{"formula": "monoclinic Al₅As₄N", "sg": "Cm, monoclinic", "case": "(0 1 0)-oriented surface, thickness t = 3.8 Å", "xc": "HSE06", "electron affinity (EA) [eV]": 3.27}
{"formula": "GeS", "sg": "P63mc", "case": "sheet, 1 layer", "observed": "GeS (Pnma): electron affinity 4.11 eV (photoemission ionisation energy minus band gap)", "xc": "v2-sregTM", "remark": "doubtful", "electron affinity (EA) [eV]": 4.10}
{"formula": "orthorhombic magnesium carbide (Mg₂C₃)", "sg": "Pnnm, orthorhombic", "case": "sodium replacing magnesium, 1 out of 16", "xc": "DD-r2SCANH", "remark": "doubtful: the run may have ended in a false, metastable or unconverged electronic or spin state", "calculated largest gap near EF [eV]": 2.019, "net spin magnetisation per cell [μB]": 0.500, "highest spin moment of any atom [μB]": 0.063}
{"formula": "rhombohedral lanthanum bromide (LaBr₂)", "sg": "R3m, rhombohedral", "case": "freestanding sheet, 1 monolayer", "xc": "vdW-DF-C09", "electron work function [eV]": 4.17}
{"formula": "orthorhombic intermetallic Mn₄CoNi₃", "sg": "Fmm2, orthorhombic", "xc": "HSE06", "remark": "not the ground state; doubtful", "calculated energy gap [eV]": 0.00}
{"formula": "triclinic Nb₃Se₄Te₂", "sg": "P1, triclinic", "xc": "r2SCAN+D3(BJ)", "formation energy per atom [eV atom⁻¹]": -0.82}
{"formula": "monoclinic tin tungsten molybdenum sulfide (SnWMoS₆)", "sg": "Cm, monoclinic", "case": "freestanding sheet, 1 monolayer", "xc": "HSE06+D3", "calculated energy gap [eV]": 1.07}
{"formula": "tetragonal intermetallic Li₂CuSn₂", "sg": "I4₁/amd, tetragonal", "case": "(1 0 1)-oriented surface, thickness t = 8.6 Å", "xc": "PBEsol", "surface energy σ [J/m²]": 0.80}